First-principles data

| formula | space group | measured | functional | result |
|---|---|---|---|---|
| Mn13Al4Sb2Si2O28 | C2/m | - | r²SCAN+U | effective hole mass along a direction tilted 10° from the normal to the b–c plane 19 m0; m* of holes at 10° from the c-axis 24 m0 |
| AgCuPu$_2$O$_8$ | No. 2 | - | r²SCAN | hole effective mass at 15° from the normal to the ac plane 3.3 m0; effective hole mass along a direction tilted 18° from the normal to the b–c plane 4.7 m0; effective mass of holes in a direction inclined at 18° to [111] 10 m0 |
| NaPtIO$_6$ | No. 163 | - | r²SCAN | ab-plane hole mass 4.5 m0; hole mass parallel to the c-axis 7.1 m0 |
| γ′-gallium selenide | - | GaSe (epsilon (AB stacking), P-6m2): hole mass = 1.1 m_e (in the basal plane, 85 K, ARPES); GaSe (hexagonal, P63/mmc): hole mass = 0.2 m_e (along c) | r²SCAN+rVV10 | ab-plane hole mass 1.5 m0; hole mass parallel to the c-axis 0.14 m0 |